DFT results

DFT (r2SCAN) gives an interstitial H atom in URh2Si2 in I4/mmm a binding energy of one added H atom of -0.54 eV, a volume that one added H atom takes up of 2.1 Å³ and a change of the cell's net moment with one H atom added of 0.35 μB.

r2SCAN+U predicts that FeVO4 in Cmcm has a volume of 11.9 Å³ per atom. Experiment gives it a volume of 11.86 Å³/atom (diffraction).

DFT (r2SCAN) gives SiO2: α-quartz with 1 O and 1 H added, in charge state +1, structure 42fbfe an energy from the start of -0.12 eV.

DFT (PBE) gives the (111) surface of Ni5S8 in F-43m (no spin) a surface energy of 0.50 J/m².